Within GGA-PBEsol, Rb$_2$MnCl$_4$ (I4/mmm, #139) (remark: not the ground state) is found to have a volume per atom of 28.4 A^3/atom. In the lab, it shows a volume of 29.40 Å³/atom (diffraction).
NiAgIn$_4$ (P4/nbm, #125) (m/n superlattice, m = 1, n = 1) was studied in SevenNet-0 (machine-learned potential) (remark: doubtful: it relaxed to a cell whose proportions differ from the given one's by over 8%), where its volume per atom equals 21.1 A^3/atom.
Within AM05, NaAgCdS$_2$ (P3m1, #156) is found to have a volume per atom of 21.2 A^3/atom.
ordered InSe$_{0.5}$S$_{0.5}$ (P4/mmm, #123) (m/n superlattice, m = 1, n = 1) was studied in MACE-MPA-0 (machine-learned potential), where its volume per atom equals 24.6 A^3/atom.
TiNbFe3Pt3 (Pmmm) (2 + 2 superlattice) was studied in GGA-PBEsol, where its volume per atom equals 13.6 A^3/atom.